{"formula": "ordered MgSe₀.₇₅S₀.₂₅", "sg": "R3m, rhombohedral", "xc": "r2SCAN+rVV10", "modulus of rigidity (G) [GPa]": 18, "Young's modulus of elasticity [GPa]": 48}
{"formula": "Na-Cu-In compound Na₂Cu₄In₃", "sg": "C2/m, monoclinic", "case": "(112) face", "xc": "r2SCAN", "remark": "perhaps lowered by a distortion", "E_surf [J m⁻²]": 0.4}
{"formula": "magnesium nickel antimonide (MgNi₂Sb)", "sg": "P6₃/mmc, hexagonal", "case": "(11-20) face, spin polarization neglected", "xc": "r2SCAN", "E_surf [J m⁻²]": 1.3}
{"formula": "CuInTe₂ (copper indium telluride)", "sg": "I-42d, tetragonal", "xc": "r2SCANh", "heat of formation [eV/atom]": -0.4, "expt.": "formation enthalpy -107.1 kJ/mol, or -0.2775 eV/atom"}
{"formula": "O32 Sb1 V8 Y7", "sg": "I-4, tetragonal", "xc": "r2SCANh", "total magnetic moment per atom [μB/atom]": 0.0}
{"formula": "beta-lithium gallate", "xc": "r2SCAN+rVV10", "ρ [g/cm³]": 4.25, "E_hull (compound itself excluded from the hull) [meV/atom]": -75, "E_coh [eV/atom]": 4.84, "expt.": "density 4.19 g/cm³ (orthorhombic, class 2mm)"}
{"formula": "calcium tin telluride (CaSn₄Te₅)", "sg": "R-3m, rhombohedral", "xc": "HSE06", "calculated minimum direct energy gap [eV]": 0.57, "calculated SOC-corrected band gap [eV]": 0.34}
{"formula": "TaMn3", "sg": "P3m1", "xc": "r2SCAN", "average volume per atom [Å³/atom]": 14}
{"formula": "ThNI (thorium nitride iodide)", "sg": "P4/nmm, tetragonal", "xc": "HSE06", "calculated band gap [eV]": 3.7}
{"formula": "lutetium gallium oxide (LuGaO₃)", "sg": "P6₃cm, hexagonal", "xc": "an optimally tuned hybrid (PBE-based, with a spin-orbit correction)", "calculated lowest direct band gap minus fundamental band gap from the optimally tuned hybrid [eV]": 0.03}
{"formula": "thortveitite-type indium disilicate", "xc": "G0W0 with the Bethe-Salpeter equation (from r2SCAN)", "calculated optical gap E_opt from G_0W_0 plus the Bethe-Salpeter equation [eV]": 5.24, "energy of the lowest-lying direct excitonic state at the G₀W₀+BSE level [eV]": 5.30, "calculated excitonic binding energy entering the optical bandgap [eV]": 0.47}
{"formula": "Sb2 Sn3 Te6", "sg": "R-3m, rhombohedral", "case": "spin polarization neglected", "xc": "r2SCAN+rVV10", "heat of formation [eV/atom]": -0.2}
{"formula": "Ba2 C6 Mg1 N6 O6", "sg": "R-3, rhombohedral", "case": "(0001) face", "xc": "r2SCAN", "E_surf [J m⁻²]": 0.4}
{"formula": "ordered Hf₀.₂₅Ti₀.₇₅", "sg": "P6₃/mmc, hexagonal", "case": "(20-21) face", "xc": "PBEsol", "E_surf [J m⁻²]": 2.0}
{"formula": "NaZnGe", "sg": "P21/c", "xc": "r2SCAN", "modulus of rigidity (G) [GPa]": 22, "Young's modulus of elasticity [GPa]": 55}
{"formula": "yttrium tungsten fluoride (Y₁₁WF₃₆)", "sg": "P1, triclinic", "xc": "r2SCAN", "ρ [g/cm³]": 5.56, "E_hull (compound itself excluded from the hull) [meV/atom]": 86, "E_coh [eV/atom]": 6.01}
{"formula": "SrBrCl", "sg": "F-43m", "xc": "r2SCAN", "modulus of rigidity (G) [GPa]": 11, "Young's modulus of elasticity [GPa]": 29}
{"formula": "Ti7Co16Ge8Bi", "sg": "Fm-3m", "xc": "r2SCAN", "bulk modulus B0 [GPa]": 186}
{"formula": "Ge1 La1 Ni2 Sb1", "sg": "P4/nmm, tetragonal", "xc": "r2SCAN", "bulk modulus B0 [GPa]": 113}
{"formula": "manganese oxide (Mn₅O₈)", "sg": "C2/m, monoclinic", "case": "(31-1) face, on: cation", "xc": "r2SCAN+U", "adsorption energy E_ads of H₂O on a surface metal or metalloid cation [eV]": -1.08, "adsorption energy E_ads of NH₃ on a surface metal or metalloid cation [eV]": -1.38, "E_ads(H₂O) − E_ads(NH₃) on a metal or metalloid ion [eV]": 0.30}
{"formula": "trigonal magnesium arsenide", "case": "point defect Ge_As", "xc": "r2SCAN+rVV10, against HSE06's band edges", "deepest defect transition level, from the nearer of the VBM and CBM [eV]": 0.04, "Ge acceptor level above the valence band maximum [eV]": 0.04}
{"formula": "Ag2 O6 Te1 Zr1", "sg": "R-3, rhombohedral", "xc": "r2SCAN", "ρ [g/cm³]": 7.16, "E_hull (compound itself excluded from the hull) [meV/atom]": 2, "E_coh [eV/atom]": 4.67}
{"formula": "ordered Na₀.₅Li₀.₅AgGe", "sg": "Imm2, orthorhombic", "xc": "r2SCAN", "average volume per atom [Å³/atom]": 19}
{"formula": "hexagonal WC", "sg": "P-6m2", "case": "compare: elements", "xc": "RPBE", "volume V from the Hammer–Hansen–Nørskov functional (RPBE) [Å³/atom]": 10.64, "ΔEf (RPBE) [eV/atom]": -0.102, "expt.": "volume 10.32 Å³/atom (diffraction), formation enthalpy -41 kJ/mol (298 K)"}
{"formula": "titanium nickel germanide (TiNiGe)", "sg": "Pnma, orthorhombic", "case": "(210) face", "xc": "r2SCAN", "remark": "on (210), next to Ni and Ti", "CH₄ dissociated-state energy with the fragments next to each other (r2SCAN meta-GGA) [eV]": 0.06}
{"formula": "Li-Gd compound LiGd₅", "sg": "Pmma, orthorhombic", "xc": "r2SCAN", "remark": "the magnetic order is undecided", "total magnetic moment per atom [μB/atom]": 0.0}
{"formula": "CoSn₂ (cobalt distannide)", "sg": "C2/m, monoclinic", "case": "(110) face", "xc": "r2SCAN", "E_surf [J m⁻²]": 1.0}
{"formula": "manganese cobalt silicide (Mn₃Co₄Si)", "sg": "R-3m, rhombohedral", "xc": "r2SCAN", "average volume per atom [Å³/atom]": 11}
{"formula": "samarium cobalt boride (Sm₂Co₅B₄)", "sg": "Fmmm, orthorhombic", "xc": "r2SCAN", "remark": "4f moments left out", "maximum atomic magnetic moment μ_max [μB]": 0.72, "μ_0M_s [T]": 0.05, "magnitude of the spin polarization at the Fermi level [%]": 47, "energy by which FM order is favored over the best competing order [meV per magnetic atom]": 19}
{"formula": "Si1 Te31 Zr32", "sg": "Cm, monoclinic", "xc": "r2SCAN", "average volume per atom [Å³/atom]": 25}
{"formula": "Au1 Ge17 N18 Zr36", "sg": "P-6m2, hexagonal", "xc": "r2SCAN", "bulk modulus B0 [GPa]": 166}
{"formula": "Zr-Co-Al compound Zr₂Co₂Al", "sg": "Immm, orthorhombic", "xc": "r2SCAN", "bulk modulus B0 [GPa]": 140}